First-principles data

r²SCAN run on BaHSi2B2O8F (P1) finished: volume = 11 Å³/atom
HSE06+D3 run on ZnTe (F-43m) finished: volume = 28 Å³/atom [observed: volume 28.22 Å³/atom (diffraction)]
r²SCAN run on Zr3N4 (C2/c), H(i) (remark: may include the filling of a band) finished: binding energy E_b of one inserted H atom = 0.09 eV
r²SCAN run on TlBa2Nb3O10 (Amm2) finished: formation energy from the elements = -2.9 eV/atom
HSE run on Bi2Sn2O7 (Cc) finished: calculated E_g (direct) = 3.77 eV, bandgap calculated with spin–orbit coupling (SOC) = 3.35 eV [observed: Bi2Sn2O7 (phase not stated): optical gap 2.79 eV (powder, direct-transition Tauc plot, UV-vis diffuse reflectance)]
GGA-PBEsol run on Na2Ti4O9 (P-3c1) finished: B_0 = 105 GPa
r²SCAN run on Ti6Sn2O (P-3m1) (remark: the magnetic order is undecided) finished: net magnetic moment μ = 0.0 μB per atom
r²SCAN+rVV10 run on InTe2 (P-3m1) finished: B_0 = 51 GPa
r²SCAN run on PbSm2ZrO7 (Ama2) finished: formation energy from the elements = -3.0 eV/atom
r²SCAN run on Ni4P3 (P4/mmm) finished: formation energy from the elements = -0.5 eV/atom
HSE run on two-layer pseudowollastonite (CaSiO3) finished: calculated band gap = 6.5 eV
HSE run on Ra3Sn2Te6 (R-3c) finished: formation energy from the elements = -1.1 eV/atom